Computed values

[TPSS] CTiW (P3m1), +2% biaxial strain in the (10-10) plane: ⟨vF⟩ = 2.236 10⁵ m/s
[GGA-PBE] anti-NiAs-type NNb: mean atomic volume = 11 Å³/atom [experimental value: volume = 10.55 Å³/atom (diffraction)]
[LDA] HfSi4Ti2W (Pm), +3% biaxial strain in the (001) plane: electronic DOS in a window of about ±0.2 eV centered on the Fermi energy = 0.644 states/eV per atom
[PBE+D3(BJ)] S5Se3W4 (P3m1), -3% biaxial strain in the (0001) plane: hole effective mass (harmonic mean over directions) = 1.212 mₑ, elastic strain energy = 30.77 meV per atom, direction-averaged in-plane stress σip (positive for tension) = -9.317 GPa
[r2SCAN+rVV10] Mo2STe3 (P3m1): calculated bandgap = 0.3 eV
[GGA-PBEsol] AuNiO2 (P63/mmc), -3% uniaxial strain along [1-100]: lattice constant a = 2.869 Å, unit-cell edge length c = 12.12 Å, crystal density = 10.82 g/cm^3, average nearest-neighbour interatomic distance = 1.945 Å, shortest Au nearest-neighbour distance = 2.054 Å, d_max from Au to its first coordination shell = 2.054 Å
[LDA] AgCl6Cu5 (P3m1), -0.75% uniaxial strain along [11-20]: mean atomic volume = 19 Å³/atom
[GGA-PBEsol] KSScTe (Pmm2): formation energy = -1.2 eV atom⁻¹